Within DFT-LDA, Pt8Ta (space group I4/mmm) (remark: doubtful: it includes the strain energy of another functional's geometry) is found to have an energy of formation of -0.43 eV/atom.
Within DFT-LDA, ordered Sr0.5Ca0.5CuCl4 (space group I422) (remark: doubtful: it includes the strain energy of another functional's geometry) is found to have an energy of formation of -1.63 eV/atom.
Cd2IrSr2 (space group C2/m) was studied in hybrid DFT (HSE06), where its energy of formation equals -0.25 eV/atom.
orthorhombic perovskite OsNaO3 was studied in r2SCAN+rVV10 (remark: doubtful: it includes the strain energy of another functional's geometry), where its energy of formation equals -1.42 eV/atom.
Sn6SiO8 (space group F-43m) was studied in hybrid DFT (HSE06), where its energy of formation equals -1.54 eV/atom.
Within r2SCAN+SOC, AlWTa2 (space group P4/mmm) is found to have an energy of formation of -0.16 eV/atom.
Within WC, Bi2Sn3PdSr3 (space group P-62m) (remark: doubtful: it includes the strain energy of another functional's geometry) is found to have an energy of formation of -0.75 eV/atom.
HgAg3Au3Mg2 (space group Cm) was studied in DFT (PBEsol), where its energy of formation equals -0.27 eV/atom.
BaSr2Pd (space group Cmcm) was studied in DFT (PBEsol), where its energy of formation equals -0.33 eV/atom.
PbSnCd2P3Sb (space group P1) was studied in DFT (r2SCAN), where its energy of formation equals -0.05 eV/atom.
BaO2 (space group Pnma) was studied in DFT (r2SCAN), where its energy of formation equals -2.06 eV/atom. In the lab, BaO2 (I4/mmm) shows a formation enthalpy of -634.2 kJ/mol (298 K, Kubaschewski thermochemical tables).
Within hybrid DFT (HSE06), WMnBaO6 (space group P312) is found to have an energy of formation of -2.30 eV/atom.
Within SCAN, RhGa4Al (space group I4/mcm) (remark: doubtful: it includes the strain energy of another functional's geometry) is found to have an energy of formation of -0.41 eV/atom.
Within DFT (PBEsol), Ca4GeS5 (space group I4) is found to have an energy of formation of -1.81 eV/atom.
CuAg2PS4 (space group Aem2) was studied in DFT (PBEsol), where its energy of formation equals -0.23 eV/atom.
Within rSCAN, Rb8SeSTe2 (space group P2/m) (remark: doubtful: it includes the strain energy of another functional's geometry) is found to have an energy of formation of -1.17 eV/atom.